[r2SCAN+rVV10] orthorhombic barium zinc chloride BaZnCl4 [No. 60]: upper limit of the phonon spectrum = 321 1/cm, highest LO phonon frequency at Γ = 319 1/cm, mean phonon frequency = 145 1/cm, Debye temperature θD from the average phonon frequency = 278 K, largest gap in the vibrational density of states (VDOS) = 51 1/cm, zero-point energy = 26.9 meV per atom
[r²SCAN] monoclinic MgP2O6 [No. 15]: upper limit of the phonon spectrum = 1386 1/cm, highest LO phonon frequency at Γ = 1379 1/cm, mean phonon frequency = 540 1/cm, Debye temperature θD from the average phonon frequency = 1036 K, largest gap in the vibrational density of states (VDOS) = 112 1/cm, zero-point energy = 100.5 meV per atom
[r²SCAN] monoclinic lutetium yttrium oxide LuY3O6 [No. 5]: upper limit of the phonon spectrum = 622 1/cm, highest LO phonon frequency at Γ = 622 1/cm, mean phonon frequency = 319 1/cm, Debye temperature θD from the average phonon frequency = 611 K, largest gap in the vibrational density of states (VDOS) = 25 1/cm, zero-point energy = 59.2 meV per atom
[r²SCAN] rhombohedral rhodium sulfide Rh2S3 [No. 167]: upper limit of the phonon spectrum = 425 1/cm, mean phonon frequency = 274 1/cm, Debye temperature θD from the average phonon frequency = 525 K, largest gap in the vibrational density of states (VDOS) = 52 1/cm, zero-point energy = 50.9 meV per atom, constant-volume specific heat (Cv, 298 K) = 0.353 J/g·K
[r²SCAN] tetragonal ZrGeO4 [No. 141]: upper limit of the phonon spectrum = 939 1/cm, mean phonon frequency = 403 1/cm, Debye temperature θD from the average phonon frequency = 773 K, largest gap in the vibrational density of states (VDOS) = 153 1/cm, zero-point energy = 75.0 meV per atom, constant-volume specific heat (Cv, 298 K) = 0.477 J/g·K
[r²SCAN] trigonal yttrium silver indium oxide YAg2InO4 [No. 164]: upper limit of the phonon spectrum = 654 1/cm, highest LO phonon frequency at Γ = 652 1/cm, mean phonon frequency = 281 1/cm, Debye temperature θD from the average phonon frequency = 539 K, largest gap in the vibrational density of states (VDOS) = 10 1/cm, zero-point energy = 52.2 meV per atom
[r²SCAN] hexagonal strontium platinum arsenide SrPtAs [No. 194]: upper limit of the phonon spectrum = 221 1/cm, mean phonon frequency = 113 1/cm, Debye temperature θD from the average phonon frequency = 218 K, largest gap in the vibrational density of states (VDOS) = 65 1/cm, zero-point energy = 21.1 meV per atom, constant-volume specific heat (Cv, 298 K) = 0.203 J/g·K; vs measured: Debye temperature 208 K (calorimetric, low-temperature heat capacity)
[r2SCAN+rVV10] orthorhombic intermetallic NiBi3 [No. 62]: upper limit of the phonon spectrum = 209 1/cm, mean phonon frequency = 88 1/cm, Debye temperature θD from the average phonon frequency = 168 K, largest gap in the vibrational density of states (VDOS) = 33 1/cm, zero-point energy = 16.3 meV per atom, constant-volume specific heat (Cv, 298 K) = 0.143 J/g·K; vs measured: Debye temperature 144 K (orthorhombic Pnma, calorimetric, specific heat)
[r²SCAN] monoclinic strontium calcium tin oxide Sr3CaSn4O12 [No. 6]: upper limit of the phonon spectrum = 746 1/cm, highest LO phonon frequency at Γ = 745 1/cm, mean phonon frequency = 317 1/cm, Debye temperature θD from the average phonon frequency = 609 K, largest gap in the vibrational density of states (VDOS) = 44 1/cm, zero-point energy = 59.0 meV per atom
[r²SCAN] rhombohedral cesium lithium aluminum fluoride Cs2LiAl3F12 [No. 166]: upper limit of the phonon spectrum = 791 1/cm, highest LO phonon frequency at Γ = 785 1/cm, mean phonon frequency = 319 1/cm, Debye temperature θD from the average phonon frequency = 613 K, largest gap in the vibrational density of states (VDOS) = 18 1/cm, zero-point energy = 59.4 meV per atom
[r²SCAN] tetragonal Ba3NiON2 [No. 123]: upper limit of the phonon spectrum = 796 1/cm, highest LO phonon frequency at Γ = 790 1/cm, mean phonon frequency = 206 1/cm, Debye temperature θD from the average phonon frequency = 396 K, largest gap in the vibrational density of states (VDOS) = 338 1/cm, zero-point energy = 38.4 meV per atom
[r²SCAN] Ruddlesden-Popper Ca3Ti2O7: upper limit of the phonon spectrum = 805 1/cm, mean phonon frequency = 339 1/cm, Debye temperature θD from the average phonon frequency = 650 K, largest gap in the vibrational density of states (VDOS) = 45 1/cm, zero-point energy = 63.1 meV per atom, constant-volume specific heat (Cv, 298 K) = 0.719 J/g·K